Within LDA, InGa2Se4 in Pm, monoclinic is found to have a density of electronic states g(E) within roughly 0.4 eV on either side of the Fermi level of 0.176 states/eV per atom.
Ge3Si2C in P3m1 was studied in GFN1-xTB (tight binding), where its density of electronic states g(E) within roughly 0.4 eV on either side of the Fermi level equals 0.196 states/eV per atom.
Within mBEEF, GdAg2In in Pm-3m, cubic is found to have a density of electronic states g(E) within roughly 0.4 eV on either side of the Fermi level of 0.523 states/eV per atom, a spin polarization P close to the Fermi level of 25.28 % and a largest single-site spin moment (m_max) of 7.213 Bohr magnetons.
Within AM05, Ba2CoAgN2 in Pmmm, orthorhombic is found to have a density of electronic states g(E) within roughly 0.4 eV on either side of the Fermi level of 0.651 states/eV per atom and a largest single-site spin moment (m_max) of 0.994 Bohr magnetons.
ZrNbZn6 in Cmmm, orthorhombic (Cmmm atomic arrangement) was studied in PBEsol, where its density of electronic states g(E) within roughly 0.4 eV on either side of the Fermi level equals 0.497 states/eV per atom and its total-energy difference E − E(ordered P4/mmm) equals -1.122 meV atom⁻¹.
ordered Y4FeIn0.5Ga2.5 in I4/mmm, tetragonal was studied in PBEsol, where its density of electronic states g(E) within roughly 0.4 eV on either side of the Fermi level equals 0.805 states/eV per atom, its spin polarization P close to the Fermi level equals -29.56 %, its Hill-averaged shear modulus G_H equals 34.36 GPa, its Hill-averaged Young's modulus equals 88.69 GPa, its elastic stiffness c11 equals 130.2 GPa and its elastic stiffness c12 equals 25.52 GPa.
TiN in P6_3/mmc, hexagonal was studied in HSE06, where its density of electronic states g(E) within roughly 0.4 eV on either side of the Fermi level equals 0.219 states/eV per atom.
Within PBEsol, MoFe3B4 in Cc, monoclinic is found to have a density of electronic states g(E) within roughly 0.4 eV on either side of the Fermi level of 0.765 states/eV per atom, a spin polarization P close to the Fermi level of -26.66 %, a largest single-site spin moment (m_max) of 1.378 Bohr magnetons and a total-energy difference E − E(ordered Pm) of 29.68 meV atom⁻¹.
CoNi3Si8 in Cmmm, orthorhombic ((010) in-plane biaxial strain of +1.5%) was studied in r2SCAN, where its density of electronic states g(E) within roughly 0.4 eV on either side of the Fermi level equals 0.172 states/eV per atom, its energy relative to the unstrained structure equals 3.721 meV atom⁻¹ and its average in-plane stress (tensile positive) equals 3.046 GPa.
Within r2SCAN, Hf3NbRh12 in Im-3m, cubic (at p = 8 GPa) is found to have a density of electronic states g(E) within roughly 0.4 eV on either side of the Fermi level of 0.727 states/eV per atom.
Within HSE06, Sc5Ge3 in P63/mcm (+1.5% biaxial strain in the (0001) plane) (remark: doubtful: the average over energy may be far from the value at the Fermi level itself, and can even change the other way) is found to have a density of electronic states g(E) within roughly 0.4 eV on either side of the Fermi level of 0.433 states/eV per atom.
Zr2VAl3 in R-3m, rhombohedral (non-spin-polarized) was studied in HSE06, where its density of electronic states g(E) within roughly 0.4 eV on either side of the Fermi level equals 0.611 states/eV per atom.
Within LDA, C9Si7 in P3m1, trigonal is found to have a density of electronic states g(E) within roughly 0.4 eV on either side of the Fermi level of 0.170 states/eV per atom.
Ti3Nb2V2N7 in R3m (+1.5% biaxial strain in the (0001) plane) was studied in PBEsol, where its density of electronic states g(E) within roughly 0.4 eV on either side of the Fermi level equals 0.587 states/eV per atom and its average in-plane stress (tensile positive) equals 7.018 GPa.
Ir2Pb in Pnma was studied in LDA, where its density of electronic states g(E) within roughly 0.4 eV on either side of the Fermi level equals 0.648 states/eV per atom.
Within r2SCAN, Hf3PdSi3 in C2/m, monoclinic is found to have a density of electronic states g(E) within roughly 0.4 eV on either side of the Fermi level of 0.384 states/eV per atom.
As measured, unstrained Y2Ru2O7 (cubic pyrochlore, Fd-3m) has an ordered moment of 1.36 μB (for Ru, neutron powder diffraction). pyrochlore Y2Ru2O7 (uniaxially strained by -1.5% along [001]) was studied in mTASK, where its density of electronic states g(E) within roughly 0.4 eV on either side of the Fermi level equals 0.190 states/eV per atom, its spin polarization P close to the Fermi level equals -99.03 % and its largest single-site spin moment (m_max) equals 1.699 Bohr magnetons.
Within SG4, ordered TaSe0.25S2.75 in Pm, monoclinic (+2% (010) biaxial strain, out-of-plane dimension fixed) is found to have a density of electronic states g(E) within roughly 0.4 eV on either side of the Fermi level of 0.208 states/eV per atom.
Fe2AgGa3 in P4/mmm, tetragonal (non-spin-polarized) was studied in r2SCAN, where its density of electronic states g(E) within roughly 0.4 eV on either side of the Fermi level equals 0.857 states/eV per atom.
Within PBEsol, HfZr5C6 in C2/m, monoclinic (+2.25% (100) biaxial strain, out-of-plane dimension fixed) is found to have a density of electronic states g(E) within roughly 0.4 eV on either side of the Fermi level of 0.165 states/eV per atom, an energy relative to the unstrained structure of 21.16 meV atom⁻¹ and an average in-plane stress (tensile positive) of 11.95 GPa.
Within HSE06, ordered Al2Te0.75Se0.25 in Amm2, orthorhombic is found to have a density of electronic states g(E) within roughly 0.4 eV on either side of the Fermi level of 0.264 states/eV per atom.
FePtPd2 in P3m1, trigonal (moments at tetrahedral angles) was studied in optB86b-vdW, where its density of electronic states g(E) within roughly 0.4 eV on either side of the Fermi level equals 1.213 states/eV per atom, its largest single-site spin moment (m_max) equals 2.837 Bohr magnetons and its energy referenced to the calculation started from parallel spins equals 205.6 meV per Fe atom.
Within vdW-DF3-opt2, ordered ZnP0.5Sb1.5 in Cmc2_1, orthorhombic is found to have a density of electronic states g(E) within roughly 0.4 eV on either side of the Fermi level of 0.240 states/eV per atom.
Within rev-vdW-DF2, HfMo2S8 in C2/m is found to have a density of electronic states g(E) within roughly 0.4 eV on either side of the Fermi level of 0.319 states/eV per atom.
SnMo3S2Se6 in P-6m2, hexagonal was studied in r2SCAN+D3(BJ), where its density of electronic states g(E) within roughly 0.4 eV on either side of the Fermi level equals 0.187 states/eV per atom.
Within PBEsol, UAu2 in Cmmm, orthorhombic ((001) in-plane biaxial strain of +1%) is found to have a density of electronic states g(E) within roughly 0.4 eV on either side of the Fermi level of 1.568 states/eV per atom, an energy relative to the unstrained structure of 3.574 meV atom⁻¹ and an average in-plane stress (tensile positive) of 2.957 GPa.
Within PBEsol, IrNi3Co6Al2 in P3m1, trigonal is found to have a density of electronic states g(E) within roughly 0.4 eV on either side of the Fermi level of 1.238 states/eV per atom, a spin polarization P close to the Fermi level of -48.26 % and a largest single-site spin moment (m_max) of 1.701 Bohr magnetons.
CrPt5P in P4/mmm, tetragonal (ferromagnetic (001) planes stacked antiferromagnetically) was studied in LDA, where its density of electronic states g(E) within roughly 0.4 eV on either side of the Fermi level equals 0.798 states/eV per atom and its largest single-site spin moment (m_max) equals 2.876 Bohr magnetons.
FeCo4Pt6Cu in Pmm2, orthorhombic was studied in r2SCAN, where its density of electronic states g(E) within roughly 0.4 eV on either side of the Fermi level equals 0.706 states/eV per atom, its spin polarization P close to the Fermi level equals -54.24 % and its largest single-site spin moment (m_max) equals 3.250 Bohr magnetons.
MnP2 in P6/mmm was studied in LDA (remark: not the ground state), where its density of electronic states g(E) within roughly 0.4 eV on either side of the Fermi level equals 0.942 states/eV per atom and its largest single-site spin moment (m_max) equals 2.577 Bohr magnetons.
V10Ru in C2/m (+1% biaxial strain in the (001) plane) was studied in r2SCAN, where its density of electronic states g(E) within roughly 0.4 eV on either side of the Fermi level equals 1.237 states/eV per atom, its energy relative to the unstrained structure equals 1.335 meV atom⁻¹ and its average in-plane stress (tensile positive) equals 1.481 GPa.
Sn6Pb5Si5 in P3m1, trigonal (in the unit cell of Sn6Ge5Si5) was studied in r2SCAN, where its density of electronic states g(E) within roughly 0.4 eV on either side of the Fermi level equals 0.191 states/eV per atom.